Simulation summary

crystal; space group; case; measured; method; remark; result
BrHfS; Pmmn; -; -; rev-vdW-DF2; -; volume 23.4 Å³ per atom
AgCuGaInTe4; I-4; -; -; phonons at Γ and the response to a field (r2SCAN); -; "static permittivity, as AMSET was given it 13.3; polar phonon's effective energy 21 meV"
AgCaSi2; Cmcm; -; -; r²SCAN; -; volume 19.6 Å³ per atom
delafossite AgLuO2; -; -; -; r2SCANh; -; theoretical band gap 3.29 eV
Ta2Ge; Pnma; -; -; r²SCAN; -; root-mean-square Fermi velocity 4.65 10⁵ m/s
AlCdSSb; R3m; -; -; derived from AMSET without the carriers' screening of phonons (r2SCAN's bands fitted to HSE06's, with spin-orbit coupling), and from the phonons' Boltzmann equation (r2SCAN+rVV10); -; peak figure of merit with electrons at 600 K for the lattice scaled from 300 K 0.078
CuGaHg2S4; I-4; -; -; r²SCAN; -; "lattice thermal conductivity along a at 300 K by the Boltzmann equation in r2SCAN 0.90 W/(m K); lattice thermal conductivity along b at 300 K by the Boltzmann equation in r2SCAN 0.90 W/(m K); lattice thermal conductivity along c at 300 K by the Boltzmann equation in r2SCAN 0.87 W/(m K); free path beyond which half of the heat is carried at 300 K by the Boltzmann equation in r2SCAN 23.4 nm; mean lattice thermal conductivity with one isotope of each element at 300 K by the Boltzmann equation in r2SCAN 0.89 W/(m K); share of the heat-carrying phonons' scattering that is by four-phonon collisions at 300 K by the Boltzmann equation in r2SCAN 36.6 %"
BeHo2Pd6(331) surface; Fm-3m; -; -; r²SCAN; -; work function 4.17 eV
sulvanite-type copper niobium selenide; -; -; band gap = 2.14 eV (powder, optical absorption); an optimally tuned hybrid with spin-orbit coupling; -; theoretical band gap 2.45 eV
Pt2Si (diplatinum silicide); P-62m; (20-21) face; -; r²SCAN; -; surface energy 1.47 J/m²
SiSe2 (silicon diselenide); Fdd2; -; SiSe2 (phase not stated): band gap = 2.4 eV; HSE06+D3; -; theoretical band gap 3.15 eV
In2SnTe; I-42d; -; -; Boltzmann equation in r2SCAN; without scattering by electrons; "ratio of the best direction's lattice thermal conductivity to the worst's at 300 K by the Boltzmann equation in r2SCAN 1.07; lattice thermal conductivity in its worst direction at 300 K by the Boltzmann equation in r2SCAN 3.97 W/(m K); mean lattice thermal conductivity at 300 K by the Boltzmann equation in r2SCAN 4.16 W/(m K); mean lattice thermal conductivity in r2SCAN at 300 K in grains of 20 nm 1.16 W/(m K)"
CuSb3Zr2; P2_1/m; -; CuSb3Zr2 (P-4m2): volume = 22.51 Å³/atom (diffraction); r2SCAN+rVV10; -; volume 22.3 Å³ per atom
Pd4Y; Imma; -; -; r²SCAN; -; volume 17.0 Å³ per atom
IrTa6W5; Immm; -; -; r²SCAN; -; "density 18.30 g/cm³; energy above competing phases 18 meV/atom; cohesive energy 8.11 eV/atom; states at Fermi level 0.43 per eV per atom"
Hg3CdTe4; P-43m; -; -; r2SCAN+rVV10; -; "shear modulus 13 GPa; Young's modulus 36 GPa"
CaCu4As2; R-3m; -; -; rev-vdW-DF2; -; "density 6.62 g/cm³; energy above competing phases 18 meV/atom; states at Fermi level 0.19 per eV per atom"
O4Sn2Ti; P4_2/mbc; -; -; GGA-PBEsol; -; "density 5.46 g/cm³; energy above competing phases 8 meV/atom"
La2O3Y; P-3m1; -; -; r2SCAN, for the best-conducting or the mean polarisation; above a zero of ε1 at 3.02 eV that is too damped to count; energy of the lowest plasmon for the best-conducting or the mean polarisation 13.65 eV
CuHg2Te3; Imm2; -; -; r2SCAN+rVV10, with independent particles; -; "film's extinction coefficient k at 365 nm 1.40; film's refractive index n at 365 nm 2.54"
BeP2Sn; I-42d; -; -; r2SCAN+rVV10; -; "density 4.00 g/cm³; energy above competing phases 0 meV/atom; cohesive energy 3.91 eV/atom"
As3Ge3K; Pnma; -; -; r2SCAN+rVV10; -; theoretical band gap 0.90 eV
Hf3MgN4; Pm-3m; wavelength: 633, thickness: 10; -; GGA-PBEsol; -; "redness a* -8; yellowness b* 67; chroma C* 68; share of sunlight that a flat surface absorbs 36 %; transmittance of daylight through a film 10 nm thick 73 %; width of the hyperbolic range of photon energy 0.00 eV"
AuCs3Sn4; Pmmn; -; -; r²SCAN; -; lattice thermal conductivity in its best direction at 300 K by the Boltzmann equation in r2SCAN 0.61 W/(m K)